DFT results

Ca3Mg4 (I4/mmm)
functional: MEAM (force field)
remark: doubtful: it relaxed to a cell whose proportions differ from the given one's by over 8%
volume: 29.8 Å³ per atom

Te3SeO8 (C2)
functional: r²SCAN
volume: 14.7 Å³ per atom
measured: Te3SeO8 (P-1): volume = 14.64 Å³/atom (diffraction)

IrRuCo2Ni4Al8 (Fmm2)
functional: PET-OMat-S (machine-learned potential)
volume: 12.4 Å³ per atom

Ni10SnSiSe4 (Cmmm)
functional: rev-vdW-DF2
volume: 14.8 Å³ per atom

MgZn2SSe2 (Imm2)
functional: r2SCAN+D3(BJ)-ATM
volume: 22.5 Å³ per atom

BaInP (Pnma)
functional: r²SCAN
volume: 30.4 Å³ per atom

SnGeSi2O8 (Pm)
functional: r²SCAN
volume: 9.2 Å³ per atom

CsRbAs3 (Fmmm)
functional: r2SCAN+D4
volume: 37.6 Å³ per atom

Ga2BP3 (P3m1)
functional: GGA-PBEsol
volume: 17.2 Å³ per atom

Pt2Pd (I4/mmm)
functional: EAM (force field)
volume: 14.9 Å³ per atom

SrMgAgZn (R3m)
functional: PET-MAD-S 1.6 (machine-learned potential)
volume: 25.8 Å³ per atom

Ga2Te5 (P-1)
functional: HSE06+D3
volume: 32.5 Å³ per atom

Mn2ZnC (R3m)
functional: MACE-MPA-0 (machine-learned potential)
volume: 11.0 Å³ per atom

CsThS2F (P21/m)
functional: HSE06
volume: 32.0 Å³ per atom

B2 VMn
functional: GGA-PBEsol
volume: 11.4 Å³ per atom
measured: volume = 12.19 Å³/atom (diffraction)

ZrPtAl (P-62m)
functional: r²SCAN
volume: 17.8 Å³ per atom